Compound; Symmetry; Case; Method; Average volume per atom [Å³ per atom]; experimental value
Cu2PbO2; C2/c, #15; -; r2SCAN+rVV10; 15; volume = 15.08 Å³/atom (diffraction)
calcium borohydride; P41212, #92; -; hybrid DFT (HSE06); 12; -
BST50; Fm-3m, #225; -; DFT (r2SCAN); 12; -
ZrOSe; P4/nmm; -; r2SCAN+rVV10; 17; -
MoSiO4; I41/amd; no spin; DFT (r2SCAN); 10; -
Mn(SeO3)2; P21/c; -; r2SCAN+U+rVV10; 14; -
TaO2Te; P21/m, #11; -; DFT (r2SCAN); 20; -
Os3Ni6Ta7B2; Amm2, #38; -; DFT (PBE); 14; -
CdNa2S2; Ibam, #72; -; r2SCANh; 24; -
BiPtSr; Pnma, #62; -; DFT (PBE); 27; -
monoclinic lithium carbonate; -; -; r2SCAN0; 9; volume = 9.74 Å³/atom (diffraction)
Zr6NiSn2; P-62m; no spin; DFT (r2SCAN); 22; -
BeCN2; R3m, #160; -; DFT (r2SCAN); 9; -
CsBS2; I4/mcm; no spin; DFT (r2SCAN); 34; -
Al2SmLa3; Pmc21, #26; -; DFT (r2SCAN); 30; -
Nb2Hf4O13; Ima2, #46; -; hybrid DFT (HSE06); 10; -
HgAu2Se2; P41212; -; r2SCAN+rVV10; 26; -
Ni3Lu7; P63mc, #186; -; DFT (PBE); 23; -
Sc2PtHgSn2; P-4m2; -; hybrid DFT (HSE06); 23; -
CoO; P63/mmc; -; r2SCAN+U; 10; CoO (Fm-3m): volume = 9.65 Å³/atom (diffraction)
FeCoRhZn; F-43m; -; DFT (r2SCAN); 12; -
Ir2MnHf; P4/mmm, #123; -; DFT (r2SCAN); 16; -
Si2OBr6; P42nm, #102; -; DFT (r2SCAN); 36; -
BeSrSi; P63/mmc, #194; -; DFT (PBE); 22; -
Ni3Ba2; P-3m1, #164; -; DFT (r2SCAN); 28; -
CrIn2Te3S; Pmmn, #59; -; DFT (r2SCAN); 33; -
V2Cd2BaO8; P-3, #147; -; DFT (r2SCAN); 19; -
SnLa; Cmcm, #63; -; DFT (PBE); 32; -
Ba2I2O3; P-3m1, #164; -; r2SCAN+rVV10; 30; -
nitinol; P31m, #157; -; DFT (r2SCAN); 13; TiNi (P21/m): volume = 13.68 Å³/atom (diffraction)
Mn4Na3Sb4; P4mm, #99; -; DFT (r2SCAN); 26; -
Heusler Pd2HoSb; -; -; DFT (r2SCAN); 19; -